Simulation summary

crystal; space group; system; theory; remark; result; experiment
ZrF4; -; point defect Vac(Zr)[0] in a sheet, 40-atom host supercell; r2SCAN; -; "calculated largest energy gap near the Fermi level 4.229 eV; calculated occupied-unoccupied gap 0.071 eV"; -
Bi2MgBaO5; Immm; -; optPBE-vdW; -; atomic volume 15.4 Å^3/atom; -
Au2CaSr2; P4/mbm; point defect Cd(Ca), substituted fraction x = 1/6; HSE06; -; N(E) within ~0.4 eV of EF 0.497 states/eV per atom; -
LiK2Sb; Cmcm; -; PET-MAD-S 1.6 (machine-learned potential); -; atomic volume 35.7 Å^3/atom; -
Cu2Au5Mn; Pbam; point defect Vac(Cu)[0], pure-element reservoirs, 32-atom supercell; r2SCAN; -; formation energy 0.43 eV; -
TiZrAs2Se2; Imm2; -; PET-OMAD-S (machine-learned potential); -; atomic volume 18.8 Å^3/atom; -
Al4PAsSb2; R3m; point defect Al(Sb)[0] (site 2 of 2), 32-atom host supercell; PBEsol; doubtful; total spin moment per cell 0.032 μB; -
In5AgMg4(110) surface; P4/mmm; slab thickness = 9.1 Å; PBEsol; doubtful; N(E) within ~0.2 eV of EF 0.506 states/eV per atom; -
NiInO3(001) surface; Pnma; slab thickness = 10.2 Å; LDA; -; "N(E) within ~0.2 eV of EF 0.405 states/eV per atom; spin polarization near the Fermi level -14.79 %; largest single-site spin moment (m_max) 0.563 μB"; -
Sn3GaSc2(101) surface; I41/amd; slab thickness = 8.2 Å; HSE06; -; work function φ 3.71 eV; -
Ni2PtFeMn2(110) surface; P4mm; slab thickness = 7.7 Å; PBEsol; -; "N(E) within ~0.2 eV of EF 0.851 states/eV per atom; spin polarization near the Fermi level -38.94 %; largest single-site spin moment (m_max) 3.980 μB"; -
Pd3Te2(110) surface; Cmcm; slab thickness = 3.7 Å; PBEsol; -; calculated energy gap 0.00 eV; -
ZnMgSrGe2; I-4m2; point defect Ge(Zn)[0], 25-atom host supercell; HSE06; -; N(E) within ~0.4 eV of EF 0.292 states/eV per atom; -
ZrBaP2; R-3m; point defect Vac(Ba)[0], pure-element reservoirs, 28-atom supercell; rev-vdW-DF2; doubtful: it includes the strain energy of another functional's geometry; formation energy 3.94 eV; -
Ag3IrY4(110) surface; P4/mmm; slab thickness = 7.4 Å; r2SCAN+rVV10; -; work function φ 3.40 eV; -
BeCs2O2; C2/m; -; HSE06; -; atomic volume 23.5 Å^3/atom; -
In2VTi3; Amm2; -; r2SCAN; doubtful; "calculated density 6.481 g cm⁻³; ⟨dNN⟩ 2.782 Å; a 4.667 Å; cell parameter along the b axis 4.770 Å; unit-cell edge length c 9.764 Å; average nearest-neighbor distance around V (CN = 4) 2.732 Å"; -
ZnCu2Au; Pmmm; -; PET-OMat-S (machine-learned potential); -; "G_VRH 32.33 GPa; Young's modulus E in the Hill approximation 89.34 GPa; Poisson's ratio (Voigt–Reuss–Hill average) 0.382; longitudinal sound velocity vl (polycrystalline) 3.823 km s⁻¹; vt (polycrystal) 1.672 km s⁻¹; Debye temperature from elastic wave velocities 233.3 K"; -
ZnV2O4; I41/amd; Ni substituting for V, 1 in 8; HSE06; not the ground state; "N(E) within ~0.4 eV of EF 0.001 states/eV per atom; total spin moment per cell 15 μB; largest single-site spin moment (m_max) 1.732 μB"; -
In2PtHf6; P-62m; -; r2SCAN; -; "a 8.068 Å; unit-cell edge length c 3.416 Å"; -
Rh3P2; C222; S substituting for P, 1 in 12; HSE06; -; energy of substitution 0.81 eV; -
Sn3Pd12Pt; P4/mmm; point defect Ni(Pd) (site 2 of 5), substituted fraction x = 1/24; BEEF-vdW; -; calculated occupied-unoccupied gap 0.000 eV; -
AlY4SiNO8; P21/c; -; HSE06; -; "calculated largest energy gap near the Fermi level 5.258 eV; calculated occupied-unoccupied gap 5.258 eV"; band gap 4.56 eV (powder, 295 K, diffuse reflectance)
Sc4PtAu2Zn; R-3m; -; LDA (VWN); -; N(E) within ~0.4 eV of EF 0.766 states/eV per atom; -
PbFrCO3F(11-20) surface; P-6m2; slab thickness = 5.4 Å; r2SCAN+rVV10; -; electron affinity (EA) 1.41 eV; -
In2Ag2Au3; P-1; -; r2SCAN; doubtful; N(E) within ~0.2 eV of EF 0.307 states/eV per atom; -
Cu2ZnSnS4; I-4; neutral Cu vacancy (site 2 of 2), 32-atom cell; r2SCAN; -; "average outward breathing displacement of the defect's nearest neighbours -0.050 Å; largest host-atom relaxation distance 0.076 Å"; -
GaGe2Bi; I-42d; -; r2SCAN+SOC; -; E_f 0.12 eV per atom; -
AlTi2N MAX phase; -; -; SCAN+rVV10; -; N(E) within ~0.4 eV of EF 0.419 states/eV per atom; -
L12 GaPu3; -; -; PBEsol+SOC; not the ground state; total magnetic moment per atom 3.52 Bohr magnetons per atom; -
PtLa2As(110) surface; Cmcm; slab thickness = 8.1 Å; PBEsol; -; work function φ 2.43 eV; -
KLi2F3; I4/mmm; (100) surface, 7.5 Å film; N12-SX; -; calculated minimum vertical band gap 7.681 eV; -